Cs2Cr4O13 (P21/c): theory against experiment

Volume. Calculations give 18.06 Å³/atom with r2SCAN meta-GGA. In the lab it is 18.00 Å³/atom (293 K, diffraction).